DFT results

rutile GeO2 (space group P42/mnm), at 1.5 GPa by PBEsol -> volume 9.4 Å³ per atom [lab value: GeO2 (P42/mnm) at ambient pressure: volume = 9.26 Å³/atom (diffraction)]
L12 InAg$_3$, -1.5% biaxial strain in the (001) plane by PBEsol -> density of states within about 0.2 eV of the Fermi level 0.290 states/eV per atom, mean Fermi velocity 11.92 10⁵ m/s, Drude plasma energy (mean over directions) 8.466 eV, Drude plasma energy (in the basal plane) 8.510 eV, Drude plasma energy (along c) 8.378 eV, resistivity times mean free path, ρλ (mean over directions) 9.012 10⁻¹⁶ Ω m²
Al$_3$Ag (space group I4/mmm, tetragonal) by PBE -> density of states within about 0.2 eV of the Fermi level 0.332 states/eV per atom, mean Fermi velocity 13.35 10⁵ m/s
anatase TiO2 (space group I41/amd) by r2SCAN -> volume 11.5 Å³ per atom [lab value: volume = 11.17 Å³/atom (diffraction)]
beta′-AgMg, +0.8% biaxial strain in the (110) plane by PBEsol -> resistivity at 300 K 3.9 μΩ cm [lab value: unstrained AgMg (Pm-3m): resistivity = 4.873 μΩ cm]
zincblende zinc sulfide (space group F$\bar{4}$3m, cubic), +3% uniaxial strain along [001] by TASK -> hole mass (harmonic mean over directions) 0.451 m_e [lab value: unstrained ZnS (zincblende, F-43m): hole mass = 0.59 m_e (300 K)]
AlBAs$_2$ (space group R3m, rhombohedral), at 20 GPa by PBE+D3(BJ) -> volume 15.4 Å³ per atom
cesium silver indium chloride double perovskite (space group Fm$\bar{3}$m, cubic) by PBEsol (remark: without LO-TO splitting) -> top optical phonon 276 cm⁻¹ [lab value: highest zone-centre phonon = 298 cm⁻¹ (powder, Raman spectroscopy)]
Li2O (space group Fm-3m) by PBE -> volume 8.2 Å³ per atom [lab value: volume = 8.23 Å³/atom (diffraction)]
zinc-blende ZnSe (space group F-43m), +1% uniaxial strain along [001] by PBEsol (remark: without LO-TO splitting) -> top optical phonon 209 cm⁻¹ [lab value: unstrained ZnSe (zincblende, F-43m): highest zone-centre phonon = 207 cm⁻¹ (Raman scattering)]
c-boron arsenide by PBEsol -> calculated smallest direct gap 3.259 eV [lab value: smallest direct gap = 4.12 eV (298 K, ellipsometry)]
ordered Ge$_{0.75}$Si$_{0.25}$ (space group P3m1, trigonal), -4.5% biaxial strain in the (0001) plane by PBEsol -> elastic constant C44 37.21 GPa, energy relative to the unstrained cell 56.30 meV/atom, mean in-plane stress, positive in tension -9.793 GPa, Poisson's ratio (Hill average) 0.289, longitudinal speed of sound in a polycrystal 5.790 km/s, transverse speed of sound in a polycrystal 3.155 km/s
beta-tin, +0.8% biaxial strain in the (001) plane by PBEsol -> volume 27.1 Å³ per atom [lab value: unstrained Sn (I41/amd): volume = 27.06 Å³/atom (298 K, diffraction)]
Pd$_5$Sr (space group P6/mmm, hexagonal) by PBEsol -> density of states within about 0.2 eV of the Fermi level 0.932 states/eV per atom, shear modulus (Hill average) 55.83 GPa, Young's modulus (Hill average) 146.5 GPa, elastic constant C11 185.0 GPa, elastic constant C12 88.28 GPa, elastic constant C13 96.19 GPa
2H-NbLiS$_2$ by PBEsol -> elastic constant C33 135.8 GPa, elastic constant C44 53.86 GPa, Poisson's ratio (Hill average) 0.212, longitudinal speed of sound in a polycrystal 6.232 km/s, transverse speed of sound in a polycrystal 3.768 km/s, elastic Debye temperature 499.0 K
2H-AlAuO2 (space group P63/mmc) by PET-OMat-S (machine-learned potential) -> mean lattice thermal conductivity at 300 K 33.36 W/(m K), lattice thermal conductivity across the c axis at 300 K 34.39 W/(m K), lattice thermal conductivity along the c axis at 300 K 31.29 W/(m K), mean lattice thermal conductivity at 300 K with a single isotope of each element 33.38 W/(m K)
hcp rhenium (space group P6$_3$/mmc, hexagonal), +2.4% biaxial strain in the (0001) plane by r2SCAN -> density of states within about 0.2 eV of the Fermi level 0.883 states/eV per atom, energy relative to the unstrained cell 36.46 meV/atom, mean in-plane stress, positive in tension 15.56 GPa
NiAs-type scandium monotelluride, +2.4% uniaxial strain along [0001], other dimensions held by r2SCAN (remark: without LO-TO splitting) -> top optical phonon 197 cm⁻¹
Na$_4$HI$_3$ (space group Pm$\bar{3}$m, cubic) by LDA -> bulk modulus 21 GPa
NiAs-type NiTe (space group P63/mmc) by PBE -> volume 19.0 Å³ per atom [lab value: volume = 18.45 Å³/atom (diffraction)]
ScAl2GaN4 (space group R-3m) by PBEsol -> hole mass (harmonic mean over directions) 0.703 m_e
Cu$_2$KSe$_2$ (space group I4/mmm, tetragonal) by PBEsol -> volume 20.8 Å³ per atom [lab value: Cu2KSe2 (Fmmm): volume = 21.91 Å³/atom (diffraction)]
galena (lead sulfide), started as Pmmn by PET-OMat-S (machine-learned potential) -> volume 27.0 Å³ per atom [lab value: volume = 25.98 Å³/atom (200 K, diffraction)]
B32 InNa, +2.4% biaxial strain in the (001) plane by MACE-MPA-0 (machine-learned potential) -> lowest optical phonon at the zone centre (negative if imaginary) 86.71 cm⁻¹
PdK$_2$C$_2$ (space group P$\bar{3}$m1, trigonal), +1.5% uniaxial strain along [0001], other dimensions held by PBEsol (remark: doubtful) -> hole mass (harmonic mean over directions) 0.798 m_e
NaCl-type scandium phosphide by PBEsol -> shear modulus (Hill average) 66.74 GPa, Young's modulus (Hill average) 165.0 GPa, elastic constant C11 240.4 GPa, elastic constant C12 36.12 GPa, elastic constant C44 49.87 GPa, highest zone-centre vibration of the computed cell 331.5 cm⁻¹
PtZrGe (space group F$\bar{4}$3m, cubic), +2% biaxial strain in the (111) plane, other dimensions held by SCAN -> calculated band gap 1.28 eV
GaLiAs (space group P6$_3$/mmc, hexagonal) by PET-OMAD-S (machine-learned potential) (remark: without LO-TO splitting) -> top optical phonon 380 cm⁻¹
β1-AlCu$_3$, at 10 GPa by r2SCAN -> lattice constant a 5.671 Å, density 7.925 g/cm³, mean distance to the nearest neighbour 2.456 Å, shortest distance from Al to its first shell of neighbours 2.456 Å, longest distance from Al to its first shell of neighbours 2.456 Å, change in volume -5.617 % [lab value: AlCu3 (DO_3, Fm-3m) at ambient pressure: a = 5.84 Å]
RhPd (space group P4/mmm, tetragonal) by PBEsol -> volume 14.0 Å³ per atom
ZrHfCAs (space group P3m1, trigonal) by PBEsol -> density 9.378 g/cm³, mean distance to the nearest neighbour 2.422 Å, lattice constant a 3.397 Å, lattice constant c 6.321 Å, mean distance from the As site to its 6 nearest neighbours 2.744 Å
B1 strontium telluride, +0.8% biaxial strain in the (001) plane by PBEsol (remark: without LO-TO splitting) -> top optical phonon 122 cm⁻¹